Compound & Symmetry & System & Method & Volume [Å³ per atom] & observed \\
\hline
YHf2N3 & P-3m1 & - & PET-OMat-S (machine-learned potential) & 12.5 & - \\
RhLi2Ga & P21/m & - & GGA-PBEsol & 13.7 & RhLi2Ga (F-43m): volume = 13.72 Å³/atom (diffraction) \\
Y$_2$AuZn & Pmma, no. 51 & - & MACE-MPA-0 (machine-learned potential) & 23.3 & - \\
omega-phase Ti & - & - & GGA-PBEsol & 16.5 & Ti (P63/mmc): volume = 17.64 Å³/atom (diffraction) \\
ordered Zr$_{0.5}$Ti$_{0.5}$O$_2$ & I$\bar{4}$m2, no. 119 & superlattice period 1 + 1 & r²SCAN & 12.9 & - \\
Ta$_3$Ru & Cmcm, no. 63 & - & HSE & 16.7 & - \\
Sr4Ag4AsPBi2 & P3m1 & 2 + 2 superlattice & GGA-PBEsol & 26.2 & - \\
Ti$_2$MgZnGa$_2$ & P$\bar{3}$m1, no. 164 & superlattice period 2 + 2 & LDA & 15.2 & - \\